Computed values

SrPtIn4 (P21/m), neutral In interstitial, 24-atom cell, from the pure elements by OFR2 (remark: doubtful: it includes the strain energy of another functional's geometry) => formation energy 1.69 eV
digallium pentatelluride (I4/m, no. 87), point defect Ru_Ga, 1 in 8 by PET-OMat-S (machine-learned potential) => substitution energy 2.09 eV
La3Co (Pnma, no. 62), (100) face, 10.4 Å film by HSE06 => calculated band gap 0.00 eV; vs observed: bulk La3Co (Pnma): band gap 0 eV (a metal, no gap)
ZrTiFe2 (P4/mmm), neutral Zr vacancy, 32-atom cell by HSE06 (remark: doubtful: the average over energy may be far from the value at the Fermi level itself, and can even change the other way) => density of states within about 0.4 eV of the Fermi level 0.261 states/eV per atom